| formula | space group | functional | calculated band gap [eV] | lab value |
|---|---|---|---|---|
| 3R-AgScO₂ | - | HSE06 hybrid DFT | 3.54 | optical gap 3.8 eV (powder, diffuse reflectance) |
| Sr3Co(CN)3 | P63/m | an optimally tuned hybrid with spin-orbit coupling | 1.90 | - |